DFT results

compound, space group, system, functional, remark, result, observed
CsLuS2, R-3m, -, TASK, -, calculated band gap 3.61 eV, -
NbW2MoS8, Pmm2, -, LDA, -, "near-Fermi-level density of states (DOS, window half-width ≈ 0.4 eV) 0.238 states/eV per atom", -
Au4PO4Br, C2/m, -, GGA-PBEsol, -, "near-Fermi-level density of states (DOS, window half-width ≈ 0.2 eV) 0.574 states/eV per atom", -
CsCl-type IrAl, -, P = 2.5 GPa, GGA-PBE, -, "near-Fermi-level density of states (DOS, window half-width ≈ 0.2 eV) 0.277 states/eV per atom; average electron speed at the Fermi level 4.436 10⁵ m/s", -
YAlN2, C2/m, -, GGA-PBE, -, m_e* 0.32 mₑ, -
phoenicochroite (CrPb2O5), -, "ε_[100] = +1.6%, uniaxial", r²SCAN, -, cell volume per atom 16.4 A^3/atom, "unstrained CrPb2O5 (C2/m): volume = 16.27 Å³/atom (293 K, diffraction)"
NaPSSe, R3m, -, revPBE+D3(BJ), -, m_e* 0.19 mₑ, -
Ga5P3As2, R3m, -1.5% uniaxial strain along [1-100], PET-OMat-S (machine-learned potential), -, cell volume per atom 21.8 A^3/atom, -
YPdGe, F-43m, -, PET-MAD-S 1.6 (machine-learned potential), without LO-TO splitting, highest Γ-point phonon frequency 179 cm^-1, -
Ti2IrNiSi4, Pm, -, PET-OMat-S (machine-learned potential), -, cell volume per atom 14.0 A^3/atom, -
Ba3Sr2Cr5O14, P-3m1, -, PBE+U, -, E_f -2.63 eV/atom, -
PbO, -, atomically thin sheet, r²SCAN, -, ionization energy 4.85 eV, -
Mg2Cd2CaZnSe6, Cm, -, r2SCAN+D3(BJ)-ATM, -, m_e* 0.18 mₑ, -
GeBi2Ga2Te7, P-3m1, -, LDA, -, E_f -0.16 eV/atom, -
WMoSiN, Pmm2, "ε_[010] = +2%, uniaxial", GGA-PBE, -, maximum distance from Mo to its first-shell neighbors 2.191 Å; average Poisson strain -0.525 %, -
CuScAsCl, R3m, -, PBE+D3(BJ), -, E_f -0.67 eV/atom, -
ScGaN2, Imma, -, GGA-PBEsol, -, cell volume per atom 10.4 A^3/atom, -
B2NP, P3m1, "ε_[1-100] = -0.5%, uniaxial", LDA, -, lowest zone-center optical phonon frequency (negative if imaginary) 269.1 cm^-1, -
W2CoPt, Pmm2, -, r²SCAN, -, E_f 0.02 eV/atom, -
Y2InGaO6, R3, -, LAK, -, m_e* 0.37 mₑ, -
SnMoSe4, P-6m2, -, PBE+D3(BJ), without LO-TO splitting, highest Γ-point phonon frequency 315 cm^-1, -
TiAlN2, P3m1, -, GGA-PBEsol, -, C33 311.0 GPa; C44 78.35 GPa, -
TiSiO4, P-6m2, "ε_[1-100] = +3%, uniaxial", rigid-ion Morse (force field), without LO-TO splitting, highest Γ-point phonon frequency 1052 cm^-1, -
LuPtBi, P-43m, -, GGA-PBE, doubtful: it includes the strain energy of another functional's geometry, energy relative to the F-43m ordering 210.6 meV per atom, -